Simulation summary

Calculations on NaI (space group Fm-3m) with HSE06@PBE yield a calculated smallest direct gap of 4.462 eV. Measurements on it find a band gap of 5.8 eV. Calculations on CaReH9 (space group P63/mmc) with PBEsol yield a calculated smallest direct gap of 2.998 eV. With PBEsol, we obtain for SrBaF$_2$Cl$_2$ (space group Imma, #74) (-1% uniaxial deformation along [010]) a calculated smallest direct gap of 5.503 eV. Calculations on TiSiC2 (space group P3m1) (+2.4% biaxial strain in the (0001) plane) with GLLB-SC yield a calculated smallest direct gap of 2.210 eV. With HSE06, we obtain for Sc2GeSiO7 (space group Cm) (-1.6% biaxial strain in the (001) plane) a calculated smallest direct gap of 6.784 eV. Calculations on Mo2SeTe3 (space group P3m1) (-2% uniaxial strain along [0001]) with HSE06@PBE yield a calculated smallest direct gap of 1.216 eV. With HSE06, we obtain for elpasolite InAgCs$_2$Cl$_6$ a calculated smallest direct gap of 2.418 eV. With B3LYP, we obtain for MoSnS$_4$ (space group P$\bar{6}$m2, #187) (-2% (0001) biaxial strain) a calculated smallest direct gap of 2.409 eV. Calculations on Sn$_2$ScKO$_6$ (space group Pmm2, #25) (-1.5% (010) biaxial strain) with PBE yield a calculated smallest direct gap of 1.587 eV. With GW (G0W0 from PBE), we obtain for ZrHfBa$_2$O$_6$ (space group Fm$\bar{3}$m, #225) a calculated smallest direct gap of 4.800 eV. Calculations on AlY$_3$O$_6$ (space group Cm, #8) (+2.4% (001) biaxial strain) with PBE yield a calculated smallest direct gap of 3.898 eV. Calculations on HfSrO$_3$ (space group R3m, #160) with PBEsol yield a calculated smallest direct gap of 4.186 eV. Measurements on HfSrO3 (Pnma) find a band gap of 6.1 eV (film, spectroscopic ellipsometry). Calculations on defect chalcopyrite Ga$_2$CdSe$_4$ (-1.5% (001) biaxial strain, out-of-plane dimension fixed) with HSE06@PBE yield a calculated smallest direct gap of 2.143 eV. Experiment gives unstrained Ga2CdSe4 (thiogallate, I-4) a smallest direct gap of 2.32 eV (300 K, allowed transition, optical). Calculations on wurtzite AlN (space group P63mc) (+1.2% shear strain between [0001] and [1-100]) with HSE06 yield a calculated smallest direct gap of 5.388 eV. In the lab, unstrained AlN (wurtzite, P63mc) shows a band gap of 6.2 eV (298 K). With r2SCAN+D3(BJ), we obtain for SnCdO$_2$ (space group P4mm, #99) a calculated smallest direct gap of 1.277 eV. With HSEsol, we obtain for AlScLa$_2$O$_6$ (space group R$\bar{3}$, #148) (+1.6% (0001) biaxial strain, out-of-plane dimension fixed) a calculated smallest direct gap of 6.096 eV. Calculations on LiBaGaP2 (space group I-4m2) (+2% uniaxial strain along [001]) with PBEsol yield a calculated smallest direct gap of 0.552 eV. With PBE, we obtain for YLaO$_3$ (space group R$\bar{3}$c, #167) (under 2 GPa) a calculated smallest direct gap of 4.351 eV. Calculations on TiHf$_3$O$_8$ (space group P2/m, #10) (under 1.5 GPa) with r2SCANh yield a calculated smallest direct gap of 3.659 eV. Calculations on Sr6SiN2S (space group P4/mmm) with r2SCAN0 yield a calculated smallest direct gap of 1.603 eV. With PBEsol, we obtain for CuPt-ordered Ga$_2$PAs a calculated smallest direct gap of 0.954 eV. Measurements on GaP0.5As0.5 (alloy, F-43m) find a smallest direct gap of 2.04 eV (polycrystal, 1e+17 carriers per cm³, 300 K, electroreflectance). Calculations on TiPbO$_2$S (space group P4/mmm, #123) (at the lattice parameters of CaTiO$_2$S) with B3LYP yield a calculated smallest direct gap of 1.019 eV. With GW (G0W0 from PBE), we obtain for InGaP2 (space group P3m1) (+2% uniaxial strain along [11-20]) a calculated smallest direct gap of 1.191 eV. As measured, unstrained Ga0.5In0.5P (alloy, F-43m) has a band gap of 1.9 eV (298 K, direct, disordered, lattice-matched to GaAs, spectroscopic ellipsometry). With SCAN, we obtain for Hf3ZrO8 (space group P-4m2) a calculated smallest direct gap of 4.865 eV. Calculations on Ba2TiSnO6 (space group Fm-3m) (at 6 GPa) with r2SCAN yield a calculated smallest direct gap of 3.682 eV. With optB88-vdW, we obtain for GaB$_5$N$_3$Sb$_3$ (space group C2, #5) (under 3 GPa) a calculated smallest direct gap of 0.457 eV. Calculations on MgB$_2$SnO$_6$ (space group R$\bar{3}$, #148) with HSEsol yield a calculated smallest direct gap of 5.387 eV. With PBE+D3, we obtain for rhombohedral AlLaO$_3$ (space group R$\bar{3}$c, #167) (+2% (0001) biaxial strain) a calculated smallest direct gap of 4.009 eV. As measured, unstrained AlLaO3 (perovskite, R-3c) has a band gap of 5.6 eV. With revPBE, we obtain for MoW$_3$S$_8$ (space group P$\bar{6}$m2, #187) a calculated smallest direct gap of 1.498 eV. Experiment gives Mo0.25W0.75S2 (alloy, P63/mmc) an optical gap of 1.9 eV (1 layer, reflectance contrast at room temperature). With RPBE, we obtain for YNbO4 (space group P2/c) (+1% biaxial strain in the (010) plane) a calculated smallest direct gap of 3.565 eV. Experiment gives unstrained YNbO4 (C2/c) an optical gap of 4.3 eV (luminescence excitation spectrum). With PBE, we obtain for GeSiO$_4$ (space group Cmmm, #65) (at the lattice parameters of HfSiO$_4$) a calculated smallest direct gap of 0.742 eV. With WC, we obtain for ZnMg$_2$O$_3$ (space group P$\bar{3}$m1, #164) a calculated smallest direct gap of 3.167 eV.